{"formula": "CsCl-type cesium iodide", "sg": "Pm-3m, cubic", "xc": "LDA", "cell volume per atom [Å^3/atom]": 42.4, "experiment": "volume 47.62 Å³/atom (diffraction)"}
{"formula": "brannerite-type CdV2O6", "sg": "C2/m", "case": "+3% biaxial strain in the (010) plane", "xc": "PET-OMat-S (machine-learned potential)", "cell volume per atom [Å^3/atom]": 13.0, "experiment": "unstrained CdV2O6 (C2/m): volume 12.01 Å³/atom (diffraction)"}
{"formula": "nickel monoaluminide", "sg": "Cmcm, orthorhombic", "xc": "PBEsol", "cell volume per atom [Å^3/atom]": 12.2, "experiment": "NiAl (Pm-3m): volume 11.96 Å³/atom (diffraction)"}
{"formula": "Hg2STe", "sg": "P-4m2, tetragonal", "case": "(001)-plane biaxial strain: +0.5%", "xc": "MACE-MPA-0 (machine-learned potential)", "cell volume per atom [Å^3/atom]": 32.1}
{"formula": "CdZn3O4", "sg": "Cm", "case": "P1 order with 46% unlike pairs", "xc": "PBEsol", "cell volume per atom [Å^3/atom]": 12.9}
{"formula": "ZnSnO3", "sg": "R32", "xc": "PBE+D3(BJ)", "cell volume per atom [Å^3/atom]": 11.8}
{"formula": "SnSiGe2", "sg": "P3m1, trigonal", "case": "pressure: 3 GPa", "xc": "MACE-MPA-0 (machine-learned potential)", "cell volume per atom [Å^3/atom]": 24.3}
{"formula": "manganese phosphide", "sg": "P63/mmc, hexagonal", "xc": "PET-OMat-S (machine-learned potential)", "remark": "not the ground state", "cell volume per atom [Å^3/atom]": 12.7, "experiment": "MnP (Pnma): volume 12.34 Å³/atom (diffraction)"}